Computed values

Formula, Symmetry, Case, measured, Functional, Remark, Result
InSc2YN4, P1, -, -, DFT (LDA), -, computed band gap Eg 0.63 eV
TaWS2Se2, P-6m2, -, -, DFT-PBE, doubtful: it includes the strain energy of another functional's geometry, ΔHf -0.79 eV/atom
Au3NaO2, P-3m1, -, -, DFT-PBE, -, mass per unit volume 8.059 g/cm3; average nearest-neighbor distance 2.310 angstrom; lattice constant a 6.083 angstrom; cell length c 4.153 angstrom; Na-site bond length averaged over the 18 nearest neighbours 3.676 angstrom
4H-zinc(II) sulfide, P63mc, -1.6% biaxial strain in the (0001) plane, "unstrained ZnS (4-layer polytype, P63mc): volume = 19.81 Å³/atom (diffraction)", DFT-PBE, -, V/N 19.8 Å3/atom